Computed values

DD-PBE0 run on anatase TiO2 [I41/amd], -0.75% uniaxial strain along [100] finished: calculated smallest direct gap = 3.954 eV; vs measured: unstrained TiO2 (anatase, I41/amd): smallest direct gap 3.98 eV (experiment quoted from earlier work)